SnCaS3 (space group No. 15) by r2SCAN+rVV10 => formation energy -1.22 eV/atom
InTl2LiCl6 (space group No. 225) by r2SCAN+rVV10 => formation energy -1.52 eV/atom
LaBi2 (space group I4/mmm) by r2SCAN+rVV10 => formation energy -0.70 eV/atom
delafossite CuYO2 (space group No. 166) by r2SCAN meta-GGA => formation energy -2.59 eV/atom
ThNF (space group P4/nmm) by r2SCAN+D4 => formation energy -3.05 eV/atom
Heusler MnCo2Si (space group No. 225) by r2SCAN meta-GGA => formation energy -0.49 eV/atom; vs measured: formation enthalpy -169.6 kJ/mol (powder, 298 K, high-temperature direct synthesis calorimetry)
Ni4La3Si4 (space group No. 139) by r2SCAN+rVV10 => formation energy -0.74 eV/atom
InMg2KCl6 (space group No. 123) by r2SCAN+rVV10 => formation energy -1.99 eV/atom